{"compound": "zircon-type terbium vanadate", "method": "vdW-DF3-opt2", "lattice parameter a [angstrom]": 7.160, "lattice parameter c [angstrom]": 6.295, "measured": "a = 7.177, c = 6.329 Å"}
{"compound": "RhGd", "space_group": "Pm-3m", "method": "HSEsol", "lattice parameter a [angstrom]": 3.418, "measured": "a = 3.44 Å (CsCl type)"}
{"compound": "filled skutterudite Ru4EuSb12", "method": "RPBE", "lattice parameter a [angstrom]": 9.463, "measured": "a = 9.282 Å (X-ray diffraction)"}
{"compound": "ferroelectric lithium tantalate", "space_group": "R3c", "method": "DFT-PBE", "lattice parameter a [angstrom]": 5.192, "lattice parameter c [angstrom]": 13.922, "measured": "a = 5.143 Å (298 K)"}